First-principles data

r2SCAN+rVV10 run on PtSrAs (space group #194) finished: average volume per atom = 23.3 Å³ per atom
r2SCAN meta-GGA run on PtPdTe3 (space group #166) finished: average volume per atom = 24.5 Å³ per atom
DFT (PBEsol) run on PbHg5 (space group #59) finished: average volume per atom = 24.5 Å³ per atom
r2SCAN meta-GGA run on V2TaC (space group #12) finished: average volume per atom = 12.6 Å³ per atom
rev-vdW-DF2 run on Y4P3 (space group #166) finished: average volume per atom = 24.6 Å³ per atom
r2SCAN meta-GGA run on Ti4ON (space group Fdd2) finished: average volume per atom = 12.2 Å³ per atom
r2SCAN meta-GGA run on Na4GeO4 (space group #2) finished: average volume per atom = 13.4 Å³ per atom
r2SCAN meta-GGA run on Nb2Ca3O8 (space group #88) finished: average volume per atom = 13.2 Å³ per atom
r2SCAN meta-GGA run on SnScO2 (space group #166) finished: average volume per atom = 14.9 Å³ per atom
r2SCAN+rVV10 run on Zn2SiO4 phase II finished: average volume per atom = 11.2 Å³ per atom; vs experiment: Zn2SiO4 (R-3): volume = 12.42 Å³/atom (diffraction)
r2SCAN+U run on Ti2Ni3Li5O10 (space group #2) finished: average volume per atom = 8.8 Å³ per atom
r2SCAN+rVV10 run on HgCuAgGeSe4 (space group #82) finished: average volume per atom = 24.4 Å³ per atom
r2SCAN+U run on LiFePO4 (space group Pnma) finished: average volume per atom = 10.4 Å³ per atom; vs experiment: volume = 10.41 Å³/atom (diffraction)
r2SCAN+rVV10 run on AuRbS (space group #63) finished: average volume per atom = 28.8 Å³ per atom; vs experiment: volume = 29.63 Å³/atom (diffraction)
r2SCANh run on InAl2N3 (space group Cmc21) finished: average volume per atom = 11.8 Å³ per atom
r2SCAN meta-GGA run on Ga9Rh2Sc3 (space group #71) finished: average volume per atom = 16.4 Å³ per atom
r2SCAN+rVV10 run on L21 InCu2Ho finished: average volume per atom = 17.3 Å³ per atom; vs experiment: volume = 17.77 Å³/atom (diffraction)
HSE06 hybrid DFT run on Y2Te5 (space group Cmcm) finished: average volume per atom = 30.1 Å³ per atom
r2SCAN meta-GGA run on Cd2Ag3Ba (space group #191) finished: average volume per atom = 24.2 Å³ per atom
HSE06 hybrid DFT run on ZrO2 (space group #137) finished: average volume per atom = 11.2 Å³ per atom; vs experiment: volume = 11.13 Å³/atom (diffraction)
r2SCAN+U run on CuGdO3 (space group #167) finished: average volume per atom = 10.9 Å³ per atom
r2SCAN meta-GGA run on Er2K2B2SeO10 (space group #14) finished: average volume per atom = 12.0 Å³ per atom
r2SCAN meta-GGA run on Li3YMg4 (space group P4/mmm) finished: average volume per atom = 22.1 Å³ per atom
r2SCAN meta-GGA run on HgTmO (space group #129) finished: average volume per atom = 18.6 Å³ per atom
r2SCAN+rVV10 run on ordered Cd0.2Zn0.8Te (space group #82) finished: average volume per atom = 29.3 Å³ per atom
r2SCAN meta-GGA run on Sc2Se (space group #62) finished: average volume per atom = 20.6 Å³ per atom
r2SCAN meta-GGA run on VZrF6 (space group #225) finished: average volume per atom = 16.9 Å³ per atom; vs experiment: volume = 16.74 Å³/atom (diffraction)
HSE06 hybrid DFT run on MgB2C2 (space group Pnnm) finished: average volume per atom = 9.2 Å³ per atom
r2SCAN meta-GGA run on B2 MgAg (space group Pm-3m) finished: average volume per atom = 17.9 Å³ per atom; vs experiment: volume = 17.64 Å³/atom (diffraction)
r2SCAN meta-GGA run on Ni4Si (space group #87) finished: average volume per atom = 10.4 Å³ per atom
r2SCAN+rVV10 run on GaSn2Bi (space group Fm-3m) finished: average volume per atom = 26.2 Å³ per atom
HSE06 hybrid DFT run on Cd2V2O7 (space group C2/m) finished: average volume per atom = 14.2 Å³ per atom; vs experiment: Cd2V2O7 (P-1): volume = 12.79 Å³/atom (296 K, diffraction)